At the WC level, L10 FeNi shows a density of states N(E) averaged over approximately EF ± 0.2 eV of 0.642 states/eV per atom, a mean Fermi speed of 4.481 10⁵ m/s, a near-EF spin polarization of -23.86 % and a largest atomic spin magnetic moment of 2.518 Bohr magnetons. In experiments on Fe0.5Ni0.5 (alloy, Fm-3m), the ordered moment is 2.54 μB (single crystal, for Fe, 300 K, disordered, neutron scattering).

At the DFT-HSE06 level, LiNbO3-type zinc metastannate (R3c) (under uniaxial strain of +1.2% in the [1-100] direction) shows a unit-cell edge length a of 5.316 Å, a c lattice constant of 13.99 Å, a mass per unit volume of 6.808 g/cc, an average nearest-neighbor distance of 2.013 Å, a minimum first-shell distance around Sn of 2.035 Å and a longest Sn–neighbour distance in the first coordination sphere of 2.110 Å. As measured, unstrained ZnSnO3 (R3c) has a = 5.262, c = 14.003 Å (powder).

At the DFT-PBE level, DyTiFe11C (Imm2) shows a formation enthalpy of -0.1 eV/atom.

According to revTPSS, ordered Mg0.8Hg0.2Te (R-3m) has a reflectance at 589 nm of 37.41 %, a n(589 nm) of 3.864, an optical constant k at λ = 589 nm of 1.018, a n(193 nm) of 1.297 and an optical constant k at λ = 193 nm of 2.510.

According to DFT-HSE06, ordered PbS0.2Te0.8 (Imm2) has a calculated VBM–CBM gap of 1.1 eV.

At the DFT-r2SCAN level, SnVF5 (Immm) (ferromagnetic) (remark: doubtful: differences from other cells or methods may come from unequal k-meshes, smearings or other settings) shows a largest atomic spin magnetic moment of 1.623 Bohr magnetons.

According to DFT-r2SCAN, barium vanadium sulfide (Pm-3m) (under 4 GPa) (remark: doubtful) has a largest atomic spin magnetic moment of 1.024 Bohr magnetons.

At the DFT-PBEsol level, CoNiAs (Pnma) shows a density of states N(E) averaged over approximately EF ± 0.4 eV of 0.619 states/eV per atom and an energy per atom referenced to the P-62m structure of -57.05 meV per atom.

According to DFT (LDA), ZrFeCo4 (F-43m) ((001) biaxial strain, ε = -3.6%) has a density of states N(E) averaged over approximately EF ± 0.2 eV of 1.195 states/eV per atom, a near-EF spin polarization of -49.04 %, a largest atomic spin magnetic moment of 2.667 Bohr magnetons, a MAE (positive for easy axis) of 0.023 meV per atom, a Ku of 0.322 MJ/m³ and an orbital magnetic moment of the most magnetic element of 0.070 Bohr magnetons.

At the DFT-HSE06 level, Na3Ba3As2Bi (P-62m) shows a calculated VBM–CBM gap of 1.3 eV.

According to DFT-r2SCAN, LuBiC3N6 (R3) ((0001) biaxial strain, ε = -2%) has a volume per atom of 16 Å^3/atom.

According to DFT-r2SCAN, indium nitride (F-43m) has an energy per atom referenced to the R3m structure of 4.90 meV per atom.

According to DFT-PBEsol, lead zirconate (Amm2) has a volume per atom of 14 Å^3/atom. In experiments on it, the volume is 14.36 Å³/atom (diffraction).

At the DSH level, CsYbF3 (Pm-3m) shows a strong-absorption edge at α = 10 × 10⁴ cm⁻¹ of 13.22 eV, a reflectance at 589 nm of 3.356 %, a n(589 nm) of 1.448, an optical constant k at λ = 589 nm of 0.000, a n(193 nm) of 1.492 and an optical constant k at λ = 193 nm of 0.000.

According to DFT-r2SCAN, Ge3SeTe2 (P3m1) (remark: doubtful: it includes the strain energy of another functional's geometry) has a formation enthalpy of -0.1 eV/atom.

At the DD-RSH-CAM level, C14H10Br2 (P2_1/c) (under 1.5 GPa) shows a calculated VBM–CBM gap of 5.9 eV.

At the DFT (LDA) level, SnVS3Se (Pm) shows a density of states N(E) averaged over approximately EF ± 0.2 eV of 0.535 states/eV per atom, a near-EF spin polarization of 53.47 % and a largest atomic spin magnetic moment of 0.739 Bohr magnetons.

At the DFT-r2SCAN level, ordered LaPd2Ga0.5Al1.5 (P-4m2) (under uniaxial strain of -3.6% in the [001] direction) (remark: doubtful) shows a density of states N(E) averaged over approximately EF ± 0.2 eV of 0.551 states/eV per atom and an energy relative to the unstrained structure of 3.950 meV per atom.

According to DFT-r2SCAN, WPt5 (P4/mmm) (at 20 GPa) has a unit-cell edge length a of 2.706 Å, a c lattice constant of 11.84 Å, a mass per unit volume of 22.20 g/cc, an average nearest-neighbor distance of 2.704 Å, a minimum first-shell distance around W of 2.703 Å and a longest W–neighbour distance in the first coordination sphere of 2.706 Å.

At the DFT-PBEsol level, MnPt4Cd3 (Pmmm) (remark: without LO-TO splitting) shows a top zone-centre optical mode of 210 cm⁻¹.

According to DFT (LDA), FeCo2Al3 (I4/mmm) (I4/mmm chemical order, 67% hetero-pairs) has a bulk modulus K of 209 GPa.

At the N12 level, BaCaPb (P4/nmm) shows a C44 of 9.57 GPa, a νH of 0.264, a longitudinal wave velocity of the polycrystalline aggregate of 2.730 km s⁻¹, a transverse wave speed cT in a polycrystalline solid of 1.546 km s⁻¹ and a Debye characteristic temperature from elastic data of 150.1 K.

According to r2SCAN-L, LaCoNb2O7Cl (P4/mmm) has a net spin moment of 0.2 μB per atom.

At the PET-OMAD-S (machine-learned potential) level, Zn2Bi2O7 (C2/m) (remark: without LO-TO splitting) shows a top zone-centre optical mode of 741 cm⁻¹.